Calculations on the neutral point defect V(Si) in ordered Ge0.5Si0.5O2 in Cmmm, No. 65 (supercell of 24 atoms) with PBE+D3(BJ) (remark: doubtful: the moment doesn't fit the electron count, so bands are partly filled on this k-mesh) yield a computed largest eigenvalue gap in the neighborhood of the Fermi level of 3.202 eV and a computed occupied-unoccupied gap of 0.000 eV. Calculations on the (11-20) surface of SnGeSeTe in R3m (6.3 Å film) with HSE06@PBE yield an ionization potential of 5.0 eV. Calculations on a 2D sheet of HfTiS2Se2 in Pm, No. 6 (2 ML) with PBE+D3(BJ) yield a vacuum work function of 5.4 eV. With GGA-PBEsol, we obtain for the (100) surface of PtPdSi2 in Pmn21 (7.1 Å film) a surface energy per unit area of 1.7 J m⁻². With GGA-PBEsol, we obtain for a (110) slab of PtNi3Al4 in P4/mmm, No. 123 (t_film = 10.2 Å) an average distance from each atom to its closest neighbor of 2.457 Å, a film thickness measured between the outermost atomic centers of 8.456 Å and a minimum atomic pair distance r_min of 2.371 Å. Calculations on a (110) slab of K3GaP2 in C2/c, No. 15 (t_film = 7.3 Å) with HSE06@PBE yield an electron affinity χ of 2.2 eV. With DFT-LDA, we obtain for Hf2Au in I4/mmm a mean density of states in a window of roughly ±0.2 eV centred on EF of 0.379 states/eV per atom and a mean magnitude of the group velocity on the Fermi surface of 4.789 10⁵ m/s. With GGA-PBE, we obtain for the point defect Ge(Al) (next to 3 P and 1 Sb) in In4Al2P3Sb3 in Cm, No. 8 (25% Ge-doped) a computed occupied-unoccupied gap of 0.000 eV. With Stillinger-Weber (force field), we obtain for a (11-20) slab of ordered Hg0.5Zn0.5S in R3m, No. 160 (t_film = 7.9 Å) a surface energy per unit area of 0.9 J m⁻². With PBE+D3(BJ), we obtain for the (110) surface of rock-salt SrS in Fm-3m (12.9 Å film) a computed VBM–CBM gap of 2.2 eV. As measured, bulk SrS (Fm-3m) has a band gap of 4.32 eV (an indirect gap, at an unstated temperature). With GGA-PBEsol, we obtain for a (111) surface slab of nickel (Ni) (t ≈ 14 Å, outermost Ni atoms replaced with Pd) a net magnetization of 0.5 μ_B/atom. Calculations on the (110) surface of Ta in Im-3m (9.3 Å film) with GGA-PBEsol yield a mean density of states in a window of roughly ±0.2 eV centred on EF of 1.282 states/eV per atom. Calculations on BiTa2Ge2Sb in P4mm, No. 99 with r²SCAN yield a mean density of states in a window of roughly ±0.4 eV centred on EF of 0.267 states/eV per atom. Calculations on BaSrHf2O6 in I-42m, No. 121 with mBJ yield a computed VBM–CBM gap of 5.3 eV. With DFT-LDA, we obtain for the point defect As(Si) in ordered TiSi0.5Ge0.5 in C2/m, No. 12 (25% As-doped) a mean density of states in a window of roughly ±0.4 eV centred on EF of 0.593 states/eV per atom. With GGA-PBEsol, we obtain for a (10-10) slab of KSnAs in P6_3mc, No. 186 (t_film = 3.6 Å) a computed VBM–CBM gap of 0.6 eV. In experiments on bulk KSnAs (P63mc), the optical gap is 0.65 eV (from a Tauc plot for an indirect gap, at an unstated temperature, by diffuse reflectance).